Tantalum-site tin in L12 TaRh3 (1 out of 8) was studied in r²SCAN+SOC, where its energy of substitution equals 1.31 eV.
Within EAM (force field), Ta2PtAl3 [P63/mmc] (remark: doubtful: it relaxed to a cell whose proportions differ from the given one's by over 8%) is found to have a lowest Γ-point phonon frequency excluding acoustic modes (imaginary reported as negative) of -55.38 cm⁻¹.
Cobalt-site bismuth (site 1 of 2) in tavorite-type LiCoSO4F (1 out of 4) was studied in hybrid DFT (HSE06), where its energy of substitution equals 4.07 eV.
Potassium-site sodium (site 2 of 2) in K2SrSnCl6 [R3] (1 out of 6) was studied in hybrid DFT (HSE06), where its theoretical largest spacing between adjacent energy levels near the Fermi level equals 4.704 eV and its theoretical HOMO-LUMO gap equals 4.704 eV.
Within SevenNet-0 (machine-learned potential), titanium-site silver in B27 TiSi (1 out of 16) is found to have an energy of substitution of 2.89 eV.
Within hybrid DFT (HSE06), a slab model of the (110) surface of Ti4IrCu (approximately 8 Å thick, with Ag on the outermost Cu sites) (remark: doubtful) is found to have a work function φ of 4.14 eV.
AgScInAl [Pmmm] was studied in PET-MAD-S 1.6 (machine-learned potential), where its average volume per atom equals 19.4 Å³ per atom.
A neutral molybdenum-site vacancy (site 4 of 4) in Nb2Mo3 [P4/mmm] (40 atoms per supercell) was studied in r²SCAN+rVV10, where its density of states N(E) averaged over approximately E_F ± 0.4 eV equals 0.662 states/eV per atom.
Cadmium-site mercury in a sheet of CdI2 (1 out of 12) was studied in DFT (r2SCAN), where its electron affinity equals 4.42 eV.
Within DFT (PBEsol), the (100) surface of Cd2HgTe3 [Pmn2_1] (9.2 Å slab) is found to have an ionisation energy of 5.14 eV.
Within hybrid DFT (HSE06), the (110) surface of Bi2Si2O7 [C2/m] (16.7 Å film) is found to have a theoretical bandgap energy of 3.62 eV.
Within DFT (PBEsol), the (100) surface of Ca2Pd2Ga [C2/c] (14.3 Å slab) is found to have a surface energy σ of 1.02 J m⁻².
TaWSSe3 [Cm] was studied in BEEF-vdW, where its density of states N(E) averaged over approximately E_F ± 0.4 eV equals 0.350 states/eV per atom.
Within TM, a slab model of the (11-20) surface of Cs3K2AuAs2 (ca. 9 Å thick, in the ordered crystal's own setting, outermost Au sites occupied by In) is found to have a work function φ of 2.46 eV.
Within hybrid DFT (HSE06), Ba2MgAgAl4 [C2/m] is found to have a theoretical bandgap energy of 0.00 eV.
Within vdW-DF-cx, NbW6CN6 [P3m1] (remark: doubtful: it includes the strain energy of another functional's geometry) is found to have an E_form of -0.65 eV atom⁻¹.
Within DFT (r2SCAN), the (100) surface of Sr2NiO3Cl [P4/nmm] (7.6 Å film) is found to have a mean NN distance of 2.205 angstrom, an extent of the slab's atomic coordinates along the surface normal of 6.374 angstrom and a minimum nearest-neighbour distance of 1.785 angstrom.
NdTe3 [Cmcm] was studied in r²SCAN+D3(BJ), where its average volume per atom equals 31.0 Å³ per atom. Measurements on NdTe3 (Ama2) find a volume of 30.64 Å³/atom (diffraction).
Within r²SCAN+D3(BJ)-ATM, ZrPtSSe3 [Pm] is found to have a m_h* (harmonic average over directions) of 0.574 mₑ.
Within hybrid DFT (HSE06), the (110) surface of W2IrRh [P4/mmm] (3.9 Å film) (remark: doubtful: it includes the strain energy of another functional's geometry) is found to have a surface energy σ of 3.36 J m⁻².
Within DFT (r2SCAN), niobium-site palladium in M-YNbO4 (1 out of 8) (remark: doubtful) is found to have a theoretical largest spacing between adjacent energy levels near the Fermi level of 1.407 eV. When undoped YNbO4 (monoclinic fergusonite, C2/c) is measured, the band gap is 4.55 eV (powder, UV-vis diffuse reflectance).
Within DFT (PBEsol), a slab model of the (010) surface of MgLa2IrO6 (approximately 8 Å thick, with Se on the outermost O sites) is found to have a largest local magnetic moment (spin contribution) of 0.184 μB.
Within r²SCAN+SOC, Pt2Cu [Cmcm] is found to have a density of states N(E) averaged over approximately E_F ± 0.2 eV of 0.820 states/eV per atom.
A (101) film of ZrTiAg (about 10 Å thick, with Zn for the outermost Ag) was studied in optB88-vdW, where its net spin moment equals 0.10 Bohr magnetons per atom.
The (001) surface of RhAg2F8 [C2/m] (8.7 Å film) was studied in DFT (PBEsol), where its mean NN distance equals 1.955 angstrom, its extent of the slab's atomic coordinates along the surface normal equals 7.412 angstrom and its minimum nearest-neighbour distance equals 1.880 angstrom.
Ta2MnRu [P4/mmm] was studied in LDA (VWN), where its theoretical bandgap energy equals 0.00 eV.
Within OFR2, As substituting for Pt in L12 PtNi3 [Pm-3m] (1 in 8) is found to have a density of states N(E) averaged over approximately E_F ± 0.4 eV of 1.382 states/eV per atom, a total magnetic moment per cell of 16.66 μB and a largest local magnetic moment (spin contribution) of 0.678 μB.
Within DFT-LDA, titanium-site tin in Ti2AlC MAX phase [P6_3/mmc] (1 out of 16) (remark: doubtful: it includes the strain energy of another functional's geometry) is found to have an energy of substitution of 3.59 eV.
Within DFT (r2SCAN), nitrogen-site oxygen (site 2 of 2) in Hf4InN3 [P6_3/mmc] (1 out of 18) is found to have a lattice constant a of 3.213 angstrom, a cell length c of 25.32 angstrom, a mean dopant-site bond length (CN = 6) of 2.301 angstrom and a ΔV_atom/V_atom of 0.079 %.
Within hybrid DFT (HSE06), the (110) surface of Bi3Te2Se2 [C2/m] (8.3 Å slab) is found to have an ionisation energy of 4.47 eV.
Within hybrid DFT (HSE06), VOF2 [Cc] is found to have a theoretical HOMO-LUMO gap of 3.362 eV and a largest local magnetic moment (spin contribution) of 0.808 μB.
Within HISS, BaIr2GaSn [P4/nmm] is found to have a density of states N(E) averaged over approximately E_F ± 0.4 eV of 0.340 states/eV per atom.